Calculated properties

[PBE] niobium monoarsenide [I4₁md], -1.5% isotropic strain within the (100) plane: cell volume per atom = 17.4 Å^3/atom [expt.: unstrained NbAs (I41md): volume 17.39 Å³/atom (diffraction)]